Simulation summary

Compound	Space group	Case	Method	Remark	Result	observed
Bi2GaInS6	No. 187	-	HSE06@PBE	-	calculated band gap 0.9 eV	-
Zr2SiGe	Pmmm	-	r²SCAN	doubtful	average Fermi velocity 4.769 10⁵ m/s	-
Li2HOCl	Pnma	+1.2% biaxial strain in the (001) plane	PBEsol	-	longest Li–neighbour distance in the first coordination sphere 1.937 Å; strain component in the direction normal to (001) -1.366 %	-
Pt2Ni2GeSi3	No. 6	ε_biax = -1.6% in the (001) plane	PBEsol	-	N(E) within ~0.2 eV of EF 0.259 states/eV per atom; energy relative to the unstrained structure 6.309 meV/atom; average in-plane stress (tensile positive) -4.657 GPa	-
face-centered cubic columbium	-	-	PBE	-	N(E) within ~0.2 eV of EF 1.532 states/eV per atom; average Fermi velocity 4.889 10⁵ m/s	-
Chevrel-phase NaMo6Se8	-	external pressure of 8 GPa	PET-OMat-S (machine-learned potential)	-	atomic volume 19 Å³/atom	NaMo6Se8 (R-3) at ambient pressure: volume 20.66 Å³/atom (300 K, diffraction)
ScInGa2O6	No. 146	-	PBEsol	-	ε(0) 16	-
InGa3TeSe3	P3m1	-0.8% biaxial strain in the (0001) plane	PBE+D3(BJ)	-	directionally averaged hole effective mass (harmonic mean) 0.172 m₀	-
Co2AgPd2Si5	P4mm	-	PBEsol	-	calculated density 7.396 g/cc; nearest-neighbor distance averaged over all atoms 2.496 Å; a-axis lattice constant 2.803 Å; unit-cell parameter c 16.54 Å; average Ag-site bond length (13 nearest neighbors) 2.922 Å	-
FeSe (ferrous selenide)	-	two-dimensional crystal, uniaxial ε = -1% along the shortest lattice translation	LDA	doubtful	min. optical phonon freq. at Γ (imag. as negative) 139.5 cm-1	-
SnSe (tin(II) selenide)	-	two-dimensional crystal, same cell size and shape as GeSe	LDA	-	calculated minimum direct energy gap 0.846 eV	-
AlSb (aluminium antimonide)	-	two-dimensional crystal	LDA	-	min. optical phonon freq. at Γ (imag. as negative) 54.78 cm-1	-
TlGaBi2	No. 115	same cell size and shape as InGaBi2	PBEsol	-	nearest-neighbor distance averaged over all atoms 3.211 Å; average Tl-site bond length (12 nearest neighbors) 3.388 Å	-
Li4PH	No. 88	-	PBEsol	-	ε(0) 18	-
Nb4As2O	No. 187	-	MS2	-	atomic volume 17 Å³/atom	-
GeSi2O6	C222	-	PBEsol	-	longest Si–neighbour distance in the first coordination sphere 1.621 Å	-
HgZnSSe	No. 160	-	PET-OMAD-S (machine-learned potential)	-	elastic tensor component C44 17.93 GPa	-
L11 CoPt	-	-	PBE	-	N(E) within ~0.2 eV of EF 1.074 states/eV per atom; average Fermi velocity 3.873 10⁵ m/s; spin polarisation of the electronic states near the Fermi level -65.16 %; maximum spin magnetic moment on a single atom 1.922 μB; energy relative to the CsCl-type phase -123.6 meV/atom	CoPt (P4/mmm): ordered moment 1.7 μB (for Co, on a powder)
AuZn2	I4/mmm	on the lattice of AuCu2	PBEsol	-	calculated band gap 0.0 eV	-
In3Ga5Se8	-	two-dimensional crystal	HSE06@PBE	doubtful	EA 3.5 eV	-
GaVO4 (gallium orthovanadate)	No. 65	-	SevenNet-l3i5 (machine-learned potential)	without LO-TO splitting	ω_max(Γ) 748 cm-1	-
CoAg	P-6m2	-	PET-OMat-S (machine-learned potential)	-	ΔEf 0.4 eV/atom	-
Pd3Cu3Sb2	No. 166	external pressure of 4 GPa	LAK	-	N(E) within ~0.2 eV of EF 0.367 states/eV per atom	-
SnSi5C6	No. 156	ε_biax = +1.5% in the (0001) plane	PET-OMat-S (machine-learned potential)	-	atomic volume 12 Å³/atom	-